Compound & Symmetry & observed & Functional & Remark & Average volume per atom [Å³ per atom] \\
\hline
Be2Pr2GeO7 & P-421m & volume = 11.87 Å³/atom (diffraction) & MS0 & not the ground state & 11.8 \\
Ba$_{4}$SbI$_{5}$ & C2/m & - & r2SCAN & - & 51.7 \\
SrAc$_{2}$S$_{2}$H$_{4}$ & I4/mmm & - & PET-MAD-S 1.6+D3(BJ) (machine-learned potential) & - & 18.8 \\
Ta$_{2}$Ga & I4/mmm & - & N12 & - & 16.8 \\
BaPdGe & P2$_{1}$3 & - & PBEsol & - & 25.5 \\
NbPdTe$_{2}$ & P2$_{1}$/c & - & rVV10 & - & 25.4 \\
Zr$_{3}$Ni$_{4}$Si$_{3}$Ge & Imm2 & - & r2SCAN & - & 14.3 \\
TiAl$_{3}$Ir$_{4}$Co$_{16}$ & P$\bar{4}$3m & - & r2SCAN & doubtful & 12.0 \\